Calculated properties

Within LDA, WMoS4 (P-6m2) ((0001) biaxial strain, ε = +1.5%) is found to have a hole mass (harmonic mean over directions) of 0.615 m_e.
Ge3Si5C4 (Pm) (+1.2% biaxial strain in the (100) plane) was studied in LDA, where its density of states within about 0.4 eV of the Fermi level equals 0.168 states/eV per atom.
A freestanding sheet of Zr2SSe3 was studied in RPBE (remark: doubtful), where its mean electron effective mass equals 0.44 electron masses.
Within GGA-PBE, NbSiC2 (P3m1) (ordered P3m1 structure with 38% unlike-atom pairs) (remark: doubtful: it includes the strain energy of another functional's geometry) is found to have an energy relative to the P3m1 order with 25% unlike pairs of 64.79 meV/atom.
FePSe3 (R-3) was studied in vdW-DF-cx (remark: doubtful), where its density of states within about 0.2 eV of the Fermi level equals 0.642 states/eV per atom.
Within GGA-PBE, Pb2TiNbO6 (P4/mmm) is found to have a lattice constant a of 5.688 Å, a lattice constant c of 4.043 Å, a density of 8.265 g/cm³, a mean distance to the nearest neighbour of 2.178 Å, a shortest distance from Pb to its first shell of neighbours of 2.844 Å and a longest distance from Pb to its first shell of neighbours of 2.852 Å.
Within r²SCAN, K2TaNbO6 (Pmm2) is found to have a lattice constant a of 3.988 Å, a lattice constant b of 7.977 Å, a lattice constant c of 4.039 Å, a density of 5.791 g/cm³ and a mean distance to the nearest neighbour of 2.114 Å.
Within Stillinger-Weber (force field), Hg4ZnTe5 (I-4m2) is found to have a bulk modulus of 44 GPa.
Within PBE+D3(BJ), In3NPAs (P3m1) (+1.5% strain along the [0001] axis, no transverse cell relaxation) is found to have a density of states within about 0.2 eV of the Fermi level of 0.127 states/eV per atom, an energy relative to the unstrained cell of 2.201 meV/atom and a uniaxial stress, positive in tension of 1.954 GPa.
BaCaNb2O6 (P4/mmm) was studied in GGA-PBEsol, where its density equals 5.839 g/cm³, its mean distance to the nearest neighbour equals 2.165 Å, its lattice constant a equals 4.029 Å, its lattice constant c equals 8.046 Å and its mean distance from the Ba site to its 12 nearest neighbours equals 2.888 Å.
ZrCoH3 (zirconium cobalt hydride) (Cmcm) (nonmagnetic calculation) was studied in GGA-PBEsol (remark: doubtful: the k-mesh, or the interpolation on it, may be too coarse), where its volume equals 7.6 Å³ per atom.
TaWN2 (P-6m2) was studied in PET-OMat-S (machine-learned potential), where its volume equals 10.7 Å³ per atom.
CaHgI3 (R3c) was studied in PET-MAD-S 1.6 (machine-learned potential), where its volume equals 40.4 Å³ per atom.
orthorhombic tin selenide (Pnma) (+2.25% strain along the [010] axis, no transverse cell relaxation) was studied in rev-vdW-DF2, where its mean electron effective mass equals 0.17 electron masses.
Within GGA-PBEsol, a freestanding sheet of CdPb5O6 (uniaxial strain εyy = +0.5%, y in-plane and ⊥ shortest lattice vector) is found to have a transverse strain in the plane of -0.382 %.
Within LAK, Pb3HfZr2O9 (P3m1) is found to have a formation energy of -2.87 eV per atom.
Within r²SCAN, CoWP (Pnma) (+0.5% [010] uniaxial strain) is found to have a density of states within about 0.4 eV of the Fermi level of 0.549 states/eV per atom, an energy relative to the unstrained cell of 0.217 meV/atom and a uniaxial stress, positive in tension of 1.233 GPa.
Ti2MoN3 (P-3m1) was studied in GGA-PBE, where its density of states within about 0.2 eV of the Fermi level equals 0.530 states/eV per atom.
CuAu-ordered GaAlN2 was studied in SevenNet-l3i5+D3(BJ) (machine-learned potential), where its energy relative to the Pmn21 structure equals 3.72 meV/atom.
SrCaTiMnO6 (Pmmm) ((001) biaxial strain, ε = +0.75%) was studied in PET-OMat-S (machine-learned potential), where its volume equals 11.7 Å³ per atom.
GeBi4Te7 (P-3m1) (pressure: 4 GPa) was studied in rev-vdW-DF2, where its hole mass (harmonic mean over directions) equals 0.035 m_e.
Rb2AuCuO2 (C2/m) was studied in r²SCAN (remark: without LO-TO splitting), where its highest zone-center phonon frequency equals 609 cm⁻¹.
Within vdW-DF-C09, HgZn2O3 (R3) ((0001) biaxial strain, ε = +3.6%) is found to have an energy relative to the unstrained cell of 13.35 meV/atom and a mean in-plane stress, positive in tension of 4.276 GPa.
In the lab, BaSe (Fm-3m) shows a = 6.59 Å (rock salt) and a density of 5.02 g/cm³ (B1). rock salt barium selenide was studied in GGA-PBEsol, where its lattice constant a equals 6.550 Å, its density equals 5.113 g/cm³, its mean distance to the nearest neighbour equals 3.275 Å, its shortest distance from Se to its first shell of neighbours equals 3.275 Å and its longest distance from Se to its first shell of neighbours equals 3.275 Å.
NaScMnO4 (Imma) was studied in PBE+U, where its largest spin moment on one atom equals 3.180 μB.
As measured, AuZn (Pm-3m) has a volume of 15.58 Å³/atom (diffraction). B2 AuZn (Pm-3m) was studied in GGA-PBE, where its volume equals 16.1 Å³ per atom.
Within GGA-PBE, ZrS2 (zirconium disulfide) (Pca2_1) (remark: doubtful: it includes the strain energy of another functional's geometry) is found to have an energy relative to the P21/c structure of 41.80 meV/atom.
Within PBE+U, KTi2VF10 (Fdd2) is found to have a volume of 15.7 Å³ per atom.
Cd2MgBr6 (P-3m1) was studied in HSE06@PBE, where its calculated smallest direct gap equals 3.153 eV.
In the lab, unstrained LaInO3 (Pnma) shows a volume of 13.97 Å³/atom (295 K, diffraction). Within MACE-MPA-0 (machine-learned potential), orthorhombic lanthanum indate (-1.5% [010] uniaxial strain) is found to have a volume of 14.3 Å³ per atom.
Cd3Zn2S3Se2 (Cm) (+0.75% [001] uniaxial strain) was studied in r²SCAN, where its lattice constant a equals 13.44 Å, its lattice constant b equals 4.064 Å, its lattice constant c equals 10.14 Å, its density equals 4.951 g/cm³, its mean distance to the nearest neighbour equals 2.448 Å and its shortest distance from Se to its first shell of neighbours equals 2.465 Å.
Within GGA-PBEsol, Co3PtNi3 (R3m) is found to have a net magnetic moment of 1.01 μB per atom.